Computed values

Pt3Ni2Y (space group #191) / a learned potential, on a structure that the potential relaxed and DFT didn't / mean atomic volume of the structure optimised with a machine-learned potential and not with DFT 15.99 Å³ per atom / E_f (MLIP energy and geometry, not DFT-relaxed) -0.615 eV/atom / energy relative to competing phases from a machine-learning potential, on a geometry optimized with the potential but not with DFT 55 meV atom⁻¹
Tl3I2Br (space group #65) / r2SCAN+rVV10 / CBM effective mass 0.37 m_0
La3CaON3 (space group #160) / r2SCAN+rVV10 / density ρ 6.11 g cm⁻³ / decomposition energy (negative if stable) 46 meV atom⁻¹ / cohesion energy 5.99 eV/atom
PtYSi3 (space group #107) / anisotropic Eliashberg theory in r2SCAN / superconducting transition temperature from anisotropic Eliashberg theory with the r2SCAN functional 5.9 K
AgPtC3N3 (space group #9) / r2SCAN / V/N 22.2 Å³ per atom
YSiB3O8 (space group P212121) / LDA / net magnetization 0.00 μB per atom
Y2P (space group #166) / r2SCAN / density ρ 4.17 g cm⁻³ / decomposition energy (negative if stable) 64 meV atom⁻¹ / cohesion energy 5.06 eV/atom / density of states at the Fermi level 0.80 per eV per atom
tetraindium tritelluride (space group #58) / r2SCAN+rVV10 / V/N 32.1 Å³ per atom [lab value: volume = 31.62 Å³/atom (diffraction)]
WNa4O5 (space group #2) / r2SCAN+rVV10 / E_f -2.21 eV/atom
potassium disilicate (space group #9) / HSE06 / calculated band-gap energy 6.14 eV
WSBr4 (space group I4) / optB86b-vdW, at 0 K, by one route / P_sp 50.7 μC cm⁻²
rhodium monotelluride (space group #194) / r2SCAN+rVV10 / net magnetization 0.00 μB per atom
Ga2BaTe4 (space group #66) / r2SCAN+rVV10 / E_f -0.93 eV/atom
HgMg2Ca (space group #63) / r2SCAN, for the best-conducting or the mean polarisation / E_pl of the lowest plasmon mode (best-conducting or average polarization) 9.40 eV
Ca7Hg5O6Br12 (space group Pm) / r2SCAN / calculated band-gap energy 2.96 eV
potassium orthovanadate (space group #198) / HSE06 / calculated band-gap energy 5.74 eV
ZnIr3Mg2 (space group #194) / PBEsol / density ρ 12.08 g cm⁻³ / density of states at the Fermi level 0.79 per eV per atom
sodium tetratungstate (space group #5) / HSE06 / calculated lowest direct bandgap 3.86 eV / calculated E_g^SOC 3.17 eV [lab value: Na2W4O13 (P-1): band gap = 3.1 eV]
AlNaK2H6 (space group #225) / HSE06+D3 / V/N 12.2 Å³ per atom
Na2PdBr4 (space group C2/m) / r2SCAN+rVV10 / E_f -1.17 eV/atom
phosphonitrilic chloride (space group #36) / PET-MAD, harmonic (on a structure that the potential relaxed and DFT didn't) / lowest Γ-point optical phonon frequency from a machine-learned potential (negative if imaginary) 15 cm-1 / ω_max(Γ) (MLIP, no LO-TO splitting) 1260 cm-1 / phonon ω_min over cell-doubling q (ML potential, < 0 if imaginary) -28 cm-1 / largest imaginary phonon frequency from a machine-learning potential (given as negative, 0 if none) -28 cm-1 / phonon ω_max (MLIP) 1312 cm-1
ScTlO2 (space group #59) / r2SCAN / density ρ 6.98 g cm⁻³
Ni3N (space group P6322) / PBEsol / phonon-limited TCR at 300 K 0.39 % per K
Cd2BiHoO6 (space group #146), gap: HSE06, wavelength: 589, thickness: 500 / PBE with independent particles and HSE06's gap, at long wavelengths / n(0) (IPA) 2.16 / static birefringence Δn (IPA) 0.047
Tl3Ca (space group #221) / PBEsol, fully quasi-harmonic / mean linear thermal expansion coefficient at 300 K (full QHA, PBEsol) 37.5 ×10⁻⁶ K⁻¹
TiCu4S4 (space group #121) / r2SCANh / E_f -0.78 eV/atom
HfNbHS4 (space group P63/mmc) / r2SCAN+D4 / density ρ 5.20 g cm⁻³ / decomposition energy (negative if stable) 52 meV atom⁻¹
Tl2Hg2Ba (space group #129), wavelength: 532, thickness: 10 / PBEsol / smallest principal plasma frequency ħω_p 3.40 eV / reflectivity R(λ = 532 nm) 58 % / −ε_1/ε_2 at 532 nm 0.28 / L* 80 / a* value -1 / b* 0.00
NaLaRhH6 (space group F-43m) / r2SCAN+rVV10 / E_f -0.55 eV/atom
Rb2HfI4Br2 (space group I4/mmm) / HSE06 / calculated band-gap energy 3.14 eV
Sr2CO3F2 (space group #8) / HSE06 / calculated band-gap energy 6.26 eV
Cu4BaTe3 (space group #63) / r2SCAN / E_f -0.51 eV/atom